Calculated properties

crystal & symmetry & theory & remark & energy of formation [eV/atom] & observed \\
\hline
ordered AlP$_{0.25}$As$_{0.75}$ & P$\bar{4}$m2, no. 115 & PET-MAD-S 1.6 (machine-learned potential) & - & -0.6 & - \\
Ni$_{2}$BaAsP & I4mm, no. 107 & MACE-MPA-0 (machine-learned potential) & - & -0.7 & - \\
AuTlAs$_{2}$ & P4/mmm, no. 123 & PET-MAD-S 1.6 (machine-learned potential) & - & 0.2 & - \\
Zn$_{4}$ZrSrSb$_{4}$ & P2/m, no. 10 & revTPSS & doubtful: it includes the strain energy of another functional's geometry & -0.2 & - \\
YRbTe$_{2}$ & P6$_{3}$/mmc, no. 194 & MACE-MPA-0 (machine-learned potential) & - & -1.4 & - \\
Hf2ZrTiO8 & Pmm2 & PBE & - & -3.2 & - \\
Ag$_{2}$Mg$_{3}$S$_{4}$ & P$\bar{4}$3m, no. 215 & PET-OMat-S (machine-learned potential) & - & -0.9 & - \\
CdZnP4 & F222 & PBE & - & -0.2 & - \\
TiKPI & R3m, no. 160 & LDA & doubtful: it includes the strain energy of another functional's geometry & -0.9 & - \\
Sn2ZnS3 & P3m1 & MS2 & doubtful: it includes the strain energy of another functional's geometry & -0.4 & - \\
ordered Cs$_{1.5}$K$_{0.5}$AgSb & Pm, no. 6 & PET-OMat-S (machine-learned potential) & - & -0.4 & - \\
MoTaN & P3m1, no. 156 & LDA & - & -0.9 & - \\
BiPt$_{6}$Sb & I4mm, no. 107 & LDA & doubtful: it includes the strain energy of another functional's geometry & 0.0 & - \\
Zn$_{2}$MgTe$_{3}$ & Pmm2, no. 25 & r²SCAN & - & -0.7 & - \\
V$_{3}$TaC$_{4}$ & Cmmm, no. 65 & PET-OMAD-S (machine-learned potential) & - & -0.5 & - \\
iridium monosilicide & P2$_{1}$3, no. 198 & vdW-DF-C09 & - & -0.6 & IrSi (Pnma): formation enthalpy = -128.8 kJ/mol, or -0.6675 eV/atom (powder, high-temperature direct synthesis calorimetry) \\
lead zirconium oxide & Amm2, no. 38 & r²SCAN & doubtful: it includes the strain energy of another functional's geometry & -2.8 & - \\
ZnHgCdTe$_{3}$ & P3m1, no. 156 & r²SCAN & - & -0.4 & - \\
Sn$_{8}$CdNi & C222, no. 21 & LDA & doubtful: it includes the strain energy of another functional's geometry & 0.0 & - \\
InSc$_{2}$Y$_{3}$As$_{6}$ & P3m1, no. 156 & PBEsol & - & -1.2 & - \\
AlSi$_{2}$Se$_{6}$ & C222, no. 21 & revPBE & doubtful: it includes the strain energy of another functional's geometry & -0.2 & - \\
YSi$_{2}$NbO$_{8}$ & I$\bar{4}$m2, no. 119 & PBEsol & doubtful & -3.0 & - \\
SiIrGe & P63/mmc & PBEsol & - & 0.4 & - \\
ordered In$_{0.5}$Ga$_{0.5}$S$_{0.5}$Se$_{0.5}$ & P$\bar{6}$m2, no. 187 & SevenNet-l3i5+D3(BJ) (machine-learned potential) & - & -0.6 & - \\
Zr$_{2}$Hf$_{3}$Si$_{4}$N & R3m, no. 160 & LAK & doubtful: it includes the strain energy of another functional's geometry & -0.6 & - \\
Hf2Ti2AlN5 & Imm2 & LDA & doubtful: it includes the strain energy of another functional's geometry & -2.0 & - \\
MgZnO2 & R-3m & PBE & - & -2.0 & - \\
AlAgLi$_{2}$ & F$\bar{4}$3m, no. 216 & r²SCAN & - & -0.2 & - \\
ordered NiGe$_{0.25}$Si$_{0.75}$ & Pm, no. 6 & PBEsol & - & -0.5 & - \\
monoclinic indium digermanate & - & PBEsol & - & -1.7 & - \\
PbScY & I4/mmm, no. 139 & PET-OMat-S (machine-learned potential) & - & -0.5 & - \\
ScB$_{4}$As$_{5}$ & R3m, no. 160 & SevenNet-l3i5 (machine-learned potential) & - & -0.1 & - \\